At the r2SCAN+rVV10 level, Ti₃S₄Se₂ (P3m1, No. 156) shows a ΔEf of -1.50 eV per atom.

At the evGW0@PBEsol level, the barium calcium sulfide BaCa₂S₃ (Immm, No. 71) shows a computed lowest direct band-gap energy E_dir of 3.652 eV.

As measured, Hf3S5Se (alloy, P-3m1) has a band gap of 1.73 eV (300 K, optical absorption edge). According to B1WC, Hf₃S₅Se (Cm, No. 8) has a computed E_gap of 1.75 eV.

At the r2SCAN level, the Ru-Ir compound RuIr₅ (Cmmm, No. 65) (+3% biaxial strain in the (001) plane, other dimensions held) shows an average distance from each atom to its closest neighbor of 2.737 Å, a shortest Ru–X distance (X in the first shell) of 2.747 Å and a maximum first-shell bond length around ruthenium of 2.767 Å.